{"formula": "tetragonal AlInMgTe4", "sg": "I-4, No. 82", "case": "+1% [100] uniaxial strain", "xc": "DFT-r2SCAN", "volume [Å^3/atom]": 34}
{"formula": "orthorhombic Sc3Se", "sg": "Cmcm, No. 63", "xc": "DFT-PBEsol", "volume [Å^3/atom]": 21}
{"formula": "tetragonal LiNaCs2S2", "sg": "P-4m2, No. 115", "xc": "vdW-DF-cx", "volume [Å^3/atom]": 28}
{"formula": "GaVO4", "sg": "Cmcm", "xc": "vdW-DF3-opt1", "volume [Å^3/atom]": 11}
{"formula": "hexagonal ZnHf4O2S", "sg": "P-6m2, No. 187", "xc": "MACE-MPA-0 (machine-learned potential)", "volume [Å^3/atom]": 15}
{"formula": "hexagonal Al3MnTiHf2", "sg": "P6mm, No. 183", "case": "-1% [11-20] uniaxial strain", "xc": "DFT-r2SCAN", "remark": "doubtful", "volume [Å^3/atom]": 17}
{"formula": "triclinic Sn2Ag4S2Te3Se", "sg": "P1, No. 1", "xc": "HISS", "volume [Å^3/atom]": 29}
{"formula": "tetragonal TiCs2I2Br4", "sg": "I4/mmm, No. 139", "xc": "PET-OMAD-S+D3(BJ) (machine-learned potential)", "volume [Å^3/atom]": 33}
{"formula": "orthorhombic Ni5Hf", "sg": "Cmmm, No. 65", "case": "ε_biax = +1.5% in the (100) plane", "xc": "PET-OMAD-S (machine-learned potential)", "volume [Å^3/atom]": 12}
{"formula": "orthorhombic Al2BAs3", "sg": "Imm2, No. 44", "case": "ε_biax = +1% in the (100) plane", "xc": "DFT-HSE06", "volume [Å^3/atom]": 20}
{"formula": "rhombohedral ordered Mg0.4Cd0.6Se", "sg": "R-3m, No. 166", "xc": "DFT (LDA)", "volume [Å^3/atom]": 21}
{"formula": "cubic Zn4OTe3", "sg": "P-43m, No. 215", "case": "ε_biax = +3% in the (001) plane", "xc": "vdW-DF3-opt2", "volume [Å^3/atom]": 24}
{"formula": "MgCdSnS3", "sg": "P3m1", "case": "-0.5% biaxial strain in the (11-20) plane", "xc": "DFT-r2SCAN", "volume [Å^3/atom]": 21}
{"formula": "vacancy-ordered double perovskite Rb2TeBr6", "sg": "Fm-3m", "xc": "PBEsol+D3(BJ)", "volume [Å^3/atom]": 31}
{"formula": "monoclinic MgGeSbAsO8", "sg": "Cm, No. 8", "xc": "r2SCAN+rVV10", "volume [Å^3/atom]": 12}
{"formula": "NbRh3", "sg": "Pm-3m", "case": "-1% biaxial strain in the (111) plane", "xc": "DFT-r2SCAN", "volume [Å^3/atom]": 14, "lab value": "unstrained NbRh3 (Pm-3m): volume 14.34 Å³/atom (diffraction)"}
{"formula": "rhombohedral BiInK2Br6", "sg": "R3, No. 146", "xc": "DFT-HSE06", "volume [Å^3/atom]": 40}
{"formula": "hexagonal NiRhTa", "sg": "P6_3/mmc, No. 194", "xc": "DFT (LDA)", "volume [Å^3/atom]": 13}
{"formula": "tetragonal Ni2YCa", "sg": "P4/mmm, No. 123", "xc": "DFT-HSE06", "volume [Å^3/atom]": 20}
{"formula": "hexagonal silicon carbide (SiC)", "sg": "P-6m2, No. 187", "case": "+1% [11-20] uniaxial strain", "xc": "GFN1-xTB (tight binding)", "volume [Å^3/atom]": 16, "lab value": "unstrained SiC (24-layer polytype, R3m): volume 10.37 Å³/atom (diffraction)"}
{"formula": "orthorhombic chlorine (Cl)", "sg": "Fmmm, No. 69", "case": "at 2 GPa", "xc": "rev-vdW-DF2", "volume [Å^3/atom]": 25, "lab value": "Cl (Cmce) at ambient pressure: volume 29.05 Å³/atom (diffraction)"}
{"formula": "orthorhombic WHfB2", "sg": "Amm2, No. 38", "xc": "rev-vdW-DF2", "volume [Å^3/atom]": 11}
{"formula": "Pb4SSe2Te", "sg": "P2/m", "case": "-1.6% biaxial strain in the (001) plane", "xc": "optB88-vdW", "volume [Å^3/atom]": 31}
{"formula": "tetragonal Zn5CuPt2", "sg": "I4/mmm, No. 139", "xc": "DFT-r2SCAN", "volume [Å^3/atom]": 14}
{"formula": "hexagonal PtRhTi2Ge2", "sg": "P-6m2, No. 187", "xc": "rev-vdW-DF2", "volume [Å^3/atom]": 15}
{"formula": "hexagonal CoAuO2", "sg": "P6_3/mmc, No. 194", "xc": "DFT-PBEsol", "volume [Å^3/atom]": 11}
{"formula": "rhombohedral AuYS2", "sg": "R-3m, No. 166", "xc": "PET-OMat-S (machine-learned potential)", "volume [Å^3/atom]": 27}
{"formula": "monoclinic NbAsP", "sg": "C2/m, No. 12", "xc": "PET-OMAD-S (machine-learned potential)", "volume [Å^3/atom]": 17}
{"formula": "BaPtZnGa2", "sg": "I-4m2", "xc": "DFT-HSE06", "volume [Å^3/atom]": 22}
{"formula": "rhombohedral ZnHg3STe3", "sg": "R3m, No. 160", "case": "ε_biax = +1.2% in the (11-20) plane", "xc": "HISS", "volume [Å^3/atom]": 31}
{"formula": "monoclinic Pt4Fe", "sg": "C2/m, No. 12", "xc": "PET-OMat-S (machine-learned potential)", "volume [Å^3/atom]": 15}
{"formula": "rhombohedral ordered Si0.5Ge0.5", "sg": "R-3m, No. 166", "case": "ε_biax = +1.5% in the (0001) plane", "xc": "DFT-PBEsol", "volume [Å^3/atom]": 22}